Ga₃Ir₄Zr [P4/mmm, #123]
functional: r²SCAN
unscreened free-electron (Drude) plasma energy: 5.31 eV
lowest unscreened intraband plasma energy over electric-field directions: 4.19 eV
lowest bulk plasmon energy: 19.96 eV
absorptance averaged over the solar spectrum in the opaque limit: 46 %
fraction of daylight transmitted by a 10-nm-thick film: 24 %
hyperbolic window width: 0.28 eV

Zr3RhAu2Al3 [P-62m]
functional: r²SCAN
D(EF): 0.44 per eV per atom

AgO [P21/c]
functional: HSE
calculated energy gap: 0.87 eV
experiment: band gap = 1.1 eV (upper end of a quoted experimental range)

Cu₄MnScZn₂ [P4/mmm, #123]
functional: r²SCAN
Sc 3d orbital occupancy per atom: 2.2
occupied Sc 3d band center relative to the Fermi level: -2.24 eV
Mn 3d orbital occupancy per atom: 5.7
occupied Mn 3d band center relative to the Fermi level: -3.14 eV
Cu 3d orbital occupancy per atom: 9.7
occupied Cu 3d band center relative to the Fermi level: -3.36 eV